Crystal  Symmetry  System  Theory  Remark  ΔE_f [eV/atom]  observed
YSi3  Cmcm  -  MACE-MPA-0 (machine-learned potential)  -  -0.33  -
NbHfCSe  P6̄m2, #187  -  vdW-DF-cx  doubtful: it includes the strain energy of another functional's geometry  -1.03  -
InGaBiAs  Pmm2  1 + 1 superlattice  HSE  doubtful: it includes the strain energy of another functional's geometry  -0.17  -
Co₂ZrLaGe₂  P3̄m1, #164  -  MACE-MPA-0 (machine-learned potential)  -  -0.66  -
Cs2PtH2  I4/mmm  -  vdW-DF2  -  -0.48  -
BiSc₂Sb  P3m1, #156  (4+4) SL  GGA-PBEsol  -  -0.85  -
Cu₃YAsP  P3̄m1, #164  (2+2) SL  SCAN+rVV10  -  -0.61  -
BiGaInCoLa  Pmm2, #25  (2+2) SL  GGA-PBEsol  -  -0.40  -
Cd₂SrBaSb₄  P4/nmm, #129  (2+2) SL  SG4  -  -0.59  -
NbNi  Pmma  -  GGA-PBEsol  -  -0.17  Nb6.5Ni6.5 (alloy, R-3m): formation enthalpy = -293.8 kJ/mol (calorimetry)
Al₂Ag₃Cu₃  P2₁/m, #11  (2+2) SL  GGA-PBEsol  -  -0.09  -
CdSnSe  Cmme  -  r²SCAN  -  -0.20  -
A15 trimolybdenum silicide  Pm3̄n, #223  -  r²SCAN  -  -0.32  formation enthalpy = -116.4 kJ/mol (298 K, Knudsen effusion)
Al₃Ni₂CoRu₂  R3m, #160  -  HSE  doubtful: it includes the strain energy of another functional's geometry  -0.63  -
fluorite-type platinum dialuminide  -  -  RPA@r2SCAN  -  -0.90  formation enthalpy = -252 kJ/mol (quoted from the de Boer and Pretorius compilations)
Lu₂La₂SiGeO  I4mm, #107  (1+1) SL  DFT-LDA  doubtful: it includes the strain energy of another functional's geometry  -1.50  -
Sc3CuPt  P2/m  1 + 1 superlattice  r2SCAN+SOC  -  -0.64  -
2H-chromium disulfide  -  -  rev-vdW-DF2  -  -0.83  -
NiCoIr₂Cr₂  P1̄, #2  (2+2) SL  MACE-MPA-0 (machine-learned potential)  -  -0.11  -
D022 NbPd3  I4/mmm  -  RPA@r2SCAN  -  -0.48  -
NbMoIr2Co4  Pm  1 + 1 superlattice  SevenNet-0 (machine-learned potential)  -  -0.22  -
Ga₂Co₂Mn₂TiZr  P4̄m2, #115  (2+2) SL  GGA-PBEsol  -  -0.31  -
AlRbAsH  R3m, #160  -  HSE  -  -0.54  -
C15 Os₂La  -  -  GGA-PBEsol  -  0.02  -
Sn₂Co₄MnTi  P4/mmm, #123  (1+1) SL  DFT-LDA  doubtful: it includes the strain energy of another functional's geometry  -0.20  -
CdZnCu₂Ni₂Y₂  Pc, #7  (2+2) SL  SevenNet-0 (machine-learned potential)  -  -0.27  -
Mo₂Ti₂S₅Se₃  Cm, #8  -  r2SCAN+D3(BJ)  -  -1.06  -
MgSiO3 post-perovskite  Cmcm  -  GGA-PBEsol  -  -2.74  MgSiO3 (enstatite, Pbca): formation enthalpy = -1549 kJ/mol (298 K)
L12 TiPt3  Pm-3m  -  HSE  doubtful: it includes the strain energy of another functional's geometry  -1.01  -
SnNi₆Sb  R3̄m, #166  (2+2) SL  GGA-PBEsol  -  -0.22  -
CuKC₂  P4/mmm, #123  -  PET-MAD-S 1.6+D3(BJ) (machine-learned potential)  -  0.23  -
Ir₃SiGe  P2/m, #10  (1+1) SL  r2SCAN-L  doubtful: it includes the strain energy of another functional's geometry  -0.34  -